## In4N2PAs [I-42m]
r²SCAN results
mean atomic volume: 20.8 Å^3/atom

## 3R-WS2 [R3m]
rev-vdW-DF2 results
remark: without LO-TO splitting
highest-frequency Γ mode without LO–TO splitting: 425 cm^-1
lab value: WS2 (P63/mmc): highest zone-centre phonon 438.3 cm⁻¹ (powder, 300 K, infrared reflectance)

## Ti2HgCl4 [C2/m], pressure: 2 GPa
r²SCAN+D3(BJ) results
first-shell Ti bond distance (max.): 2.751 Å
volumetric change: -8.581 %

## half-Heusler CuMgBi [F-43m], pressure: 3 GPa
GGA-PBEsol results
lowest q = 0 optical phonon frequency ν_opt (minus sign if imaginary): 156.0 cm^-1

## ordered Ta0.5Nb0.5W [Fm-3m]
GGA-PBEsol results
room-temperature resistivity: 4.6 μΩ·cm

## In2B3N5 [I-4m2], pressure: 2 GPa
HSE results
computed E_gap: 1.80 eV

## InGaB2N4 [I-42m], [001] axis strained uniaxially by -0.8%
PBEsol on HSE06 bands with spin–orbit coupling results
electron mobility averaged over all directions at 300 K: 568.0 cm²/(V s)
electron mobility parallel to the applied stress at 300 K: 580.4 cm²/(V s)
average electron mobility perpendicular to the stress at 300 K: 561.8 cm²/(V s)
p-type carrier mobility at 300 K (orientational average): 91.83 cm²/(V s)
μh along the stress axis at 300 K: 90.81 cm²/(V s)
mean hole mobility transverse to the applied stress at 300 K: 92.34 cm²/(V s)

## HfZr3CN3 [Pmm2]
r²SCAN results
room-temperature resistivity: 16.2 μΩ·cm

## NaFeS3 [R-3], (0001) plane strained biaxially by +2%, remaining dimensions unchanged
PET-MAD-S 1.6 (machine-learned potential) results
remark: doubtful: it relaxed to a cell whose proportions differ from the given one's by over 8%
lowest q = 0 optical phonon frequency ν_opt (minus sign if imaginary): 61.29 cm^-1

## HgInNO [Pmc21]
GGA-PBEsol results
heat of formation: -0.15 eV atom⁻¹

## GeSi2 [Imma], -0.5% uniaxial strain along [010]
r²SCAN results
remark: without LO-TO splitting
highest-frequency Γ mode without LO–TO splitting: 506 cm^-1

## Co4GaSn3 [Pmmm]
r²SCAN results
net magnetization: 0.43 μB per atom

## ZrNH [F-43m]
LDA results
computed lowest direct band-gap energy E_dir: 1.724 eV

## Al4SiC4 [P63mc], +2.25% strain along [11-20], no Poisson relaxation
LDA results
computed lowest direct band-gap energy E_dir: 1.823 eV
lab value: unstrained Al4SiC4 (hexagonal wurtzite-type Al4SiC4, P63mc): smallest direct gap 3.2 eV (phase modulated spectroscopic ellipsometry)

## YMg2SbO6 [R3], at the lattice parameters of YCd2SbO6
r²SCAN+D3(BJ) results
remark: without LO-TO splitting
highest-frequency Γ mode without LO–TO splitting: 626 cm^-1

## Ba4PbTe5 [I4/mmm]
DD-RSH-CAM results
computed lowest direct band-gap energy E_dir: 2.070 eV

## CrGaNbVO8 [Cm]
SevenNet-0 (machine-learned potential) results
isotropic shear modulus μ (Hill approximation): 38.30 GPa
Young's modulus (Voigt–Reuss–Hill average): 99.87 GPa
highest zone-center phonon frequency of the computed cell: 896.1 cm^-1
mixing enthalpy with respect to C2/m CrGaV2O8 and C2/m CrGaNb2O8: 4.052 meV/atom
VRH Poisson's ratio: 0.304
longitudinal sound velocity vl (polycrystalline): 5.644 km/s

## Na2AgCl3 [Immm], -1% biaxial strain in the (001) plane
HSE results
remark: without LO-TO splitting
highest-frequency Γ mode without LO–TO splitting: 191 cm^-1

## MgNi2Cu3 [P6/mmm]
vdW-DF3-opt2 results
mean atomic volume: 13.0 Å^3/atom

## Al4P2AsSb [R3m]
PET-OMat-S (machine-learned potential) results
remark: without LO-TO splitting
highest-frequency Γ mode without LO–TO splitting: 423 cm^-1

## FeNi2Te4 [C2/m], pressure: 10 GPa
HSE results
remark: without LO-TO splitting
highest-frequency Γ mode without LO–TO splitting: 276 cm^-1

## Ba2Fe2Rh2As3P [C2]
r²SCAN results
heat of formation: -0.75 eV atom⁻¹

## In3Ga2AlP2As4 [P1]
DD-RSH-CAM results
computed E_gap: 1.46 eV

## MgCdZn2Te3Se [Cm]
r²SCAN results
mean atomic volume: 29.7 Å^3/atom

## geikielite (magnesium titanate) [R-3]
B1WC results
computed lowest direct band-gap energy E_dir: 5.220 eV
lab value: band gap 3.7 eV (geikielite)

## PbGeO4 [I-4m2]
PBEsol+D3(BJ) results
density of states within about 0.2 eV of the Fermi energy: 0.101 states/eV per atom

## germanium ditelluride [P3121]
HSE results
mean atomic volume: 34.6 Å^3/atom

## Ta2VRu3Co3Pt3 [P-1]
r²SCAN results
average distance between Ta and its 12 nearest neighbours: 2.691 Å

## PdNiCuGa [I-4m2]
GGA-PBEsol results
density of states within about 0.2 eV of the Fermi energy: 0.294 states/eV per atom
average band velocity magnitude at EF: 8.046 10⁵ m/s
isotropic shear modulus μ (Hill approximation): 63.11 GPa
Young's modulus (Voigt–Reuss–Hill average): 170.1 GPa
elastic stiffness coefficient c11: 243.3 GPa
elastic stiffness coefficient c12: 149.5 GPa

## Au2AgZn [P4/mmm]
PET-MAD-S 1.6 (machine-learned potential) results
mean atomic volume: 16.7 Å^3/atom

## Na2ScSbS4 [P2/m]
MACE-MPA-0 (machine-learned potential) results
bulk modulus B: 44 GPa

## Mg2Cd2SeS3 [P1]
r²SCAN results
εs: 9.0